Calculated properties

We ran PBEsol+U+SOC on EuFeGe3 (#107) and found that its magnetic moment is 1.36 μ_B/atom.

When CdAl4As4Se (R3m) is calculated with PET-OMat-S (machine-learned potential), the incompressibility is 62 GPa.

When HfTi2O (#65) is calculated with DFT-LDA, the lowest ω_opt(Γ) (< 0 if imaginary) is 160.9 cm^-1.

When LaTiPd2 (#123) (lattice fixed to that of LaScPd2) is calculated with BEEF-vdW (remark: doubtful), the mean carrier speed at the Fermi energy is 2.674 10⁵ m/s.

We ran DFT-LDA on NaSrTlCl6 (#149) (remark: doubtful: it includes the strain energy of another functional's geometry) and found that its heat of formation is -1.68 eV per atom.

We ran HSE06 hybrid DFT on Cd2ZnS3 (#186) and found that its volume per atom is 23.6 Å^3/atom.

When PtZn2Si (#194) is calculated with GGA-PBEsol, the DOS near EF (about ±0.2 eV) is 0.213 states/eV per atom, the Voigt–Reuss–Hill shear modulus is 36.78 GPa, the E_Hill is 101.9 GPa, the single-crystal elastic constant C11 is 226.3 GPa, the single-crystal elastic constant C12 is 182.9 GPa and the single-crystal elastic constant C13 is 63.96 GPa.

When YScCTe (#187) is calculated with r2SCAN meta-GGA, the heat of formation is -1.08 eV per atom.

We ran GGA-PBEsol on LiBa2CuBi2 (#187) and found that its Voigt–Reuss–Hill shear modulus is 25.28 GPa, its E_Hill is 61.53 GPa, its single-crystal elastic constant C11 is 78.28 GPa, its single-crystal elastic constant C12 is 20.83 GPa, its single-crystal elastic constant C13 is 21.67 GPa and its single-crystal elastic constant C33 is 48.92 GPa.

When Rh (Fm-3m) is measured, the plasma energy is 4.16 eV (from infrared Drude fit, optical), the plasma energy is 5.19 eV (from infrared Drude fit, optical) and the product of resistivity and mean free path is 4.5 10⁻¹⁶ Ω m² (film, by Fuchs' model, Fuchs-Sondheimer fit of resistivity against thickness). We ran GGA-PBEsol on Rh (R-3m) and found that its DOS near EF (about ±0.2 eV) is 1.478 states/eV per atom, its mean carrier speed at the Fermi energy is 4.106 10⁵ m/s, its intraband plasma frequency ωp (isotropic average) is 8.092 eV, its ab-plane unscreened plasma frequency is 8.206 eV, its Drude ħω_p (c-axis component) is 7.860 eV and its directionally averaged resistivity–mean free path product is 4.095 10⁻¹⁶ Ω m².

We ran PET-OMat-S (machine-learned potential) on HfMnCoRh (F-43m) and found that its Voigt–Reuss–Hill shear modulus is 65.22 GPa, its E_Hill is 170.8 GPa, its single-crystal elastic constant C11 is 209.2 GPa, its single-crystal elastic constant C12 is 119.8 GPa, its single-crystal elastic constant C44 is 84.05 GPa and its νH is 0.310.

We ran r2SCAN meta-GGA on Ta3Sb (#221) (remark: doubtful) and found that its DOS near EF (about ±0.2 eV) is 0.239 states/eV per atom and its mean carrier speed at the Fermi energy is 3.696 10⁵ m/s.

We ran HSE06 hybrid DFT on KNa2BiBr6 (R3) (+1.6% biaxial strain in the (0001) plane, other dimensions held) and found that its calculated direct gap Eg,dir is 4.538 eV, its strain-induced change in total energy is 1.854 meV atom⁻¹ and its direction-averaged in-plane stress σip (positive for tension) is 0.514 GPa.

In the lab, unstrained Cu2O (cuprite, Pn-3m) shows a band gap of 2.1 eV. When red copper oxide (#224) (+1.5% biaxial strain parallel to (111)) is calculated with GLLB-SC, the calculated band gap Eg is 1.05 eV.

We ran BLYP on YTlPbI6 (#149) and found that its single-crystal elastic constant C33 is 10.90 GPa, its single-crystal elastic constant C44 is 3.78 GPa, its νH is 0.332, its speed of sound (longitudinal, polycrystalline) is 1.870 km s⁻¹, its vt (polycrystal) is 0.937 km s⁻¹ and its θD from elastic constants is 83.70 K.

When FrBa2F5 (#139) is calculated with MS0, the calculated band gap Eg is 6.41 eV.

We ran OFR2 on Li2HgSiSe4 (#82) and found that its electron effective mass is 0.28 m_e.

We ran SCAN+rVV10 on CsCdHgGaSe4 (#5) and found that its hole conductivity effective mass (directional harmonic mean) is 1.064 m_e.

We ran TASK on CaSbO2Cl (P21/m) and found that its electron effective mass is 0.91 m_e.

When diyttrium triselenide (#12) is calculated with GGA-PBEsol, the lowest ω_opt(Γ) (< 0 if imaginary) is 75.11 cm^-1, the average high-frequency dielectric constant is 7.605 and the direction-averaged n(0) is 2.758.

When Mo2Ag2Cu (I4mm) (+0.8% uniaxial strain along [001]) is calculated with r2SCAN meta-GGA (remark: without LO-TO splitting), the highest phonon wavenumber at q = 0 (without LO–TO splitting) is 219 cm^-1.

We ran vdW-DF-cx on WPt5 (#10) and found that its DOS near EF (about ±0.4 eV) is 0.888 states/eV per atom.

We ran HSE03 on TiAl2 (Cmmm) (-2% biaxial strain in the (100) plane) (remark: without LO-TO splitting) and found that its highest phonon wavenumber at q = 0 (without LO–TO splitting) is 377 cm^-1.

When Ga4P3N (#221) is calculated with RPA@r²SCAN, the heat of formation is 0.20 eV per atom.